Computed values

TiTa2Mo3 (P4/mmm) was studied in optB86b-vdW, where its density of states within about 0.2 eV of the Fermi level equals 1.106 states/eV per atom.

Within r2SCAN meta-GGA, Ta2WN3 (R32) is found to have a volume of 10.6 Å³/atom.

ScZrTi2As2 (I4mm) was studied in MACE-MPA-0 (machine-learned potential), where its shear modulus (Hill average) equals 72.64 GPa, its Young's modulus (Hill average) equals 185.6 GPa, its elastic constant C11 equals 192.1 GPa, its elastic constant C12 equals 106.8 GPa, its elastic constant C13 equals 99.68 GPa and its elastic constant C33 equals 266.4 GPa.

BaCuAl6 (P4/mmm) was studied in r2SCAN meta-GGA, where its resistivity from phonons at 300 K (in the basal plane) equals 13.93 μΩ cm, its resistivity from phonons at 300 K (along c) equals 36.60 μΩ cm, its electron-phonon coupling constant λ equals 0.342 and its electrons' mean free path at 300 K equals 11.86 nm.

Within evGW0@r2SCAN, PbZn3Se2Te2 (Amm2) (in the unit cell of PbCd3Se2Te2) is found to have a calculated band gap of 1.45 eV.

Within HSE06+D3, GaS (R-3m) is found to have a calculated smallest direct gap of 2.682 eV. When GaS (3-layer polytype, R-3m) is measured, the band gap is 2.55 eV (film, room-temperature photoluminescence).

Within rVV10, Mo3SnS6Se2 (P3m1) (remark: without LO-TO splitting) is found to have a highest zone-center phonon of 414 cm-1.

YZnSn2 (P4/nmm) was studied in SevenNet-0 (machine-learned potential), where its volume equals 23.8 Å³/atom.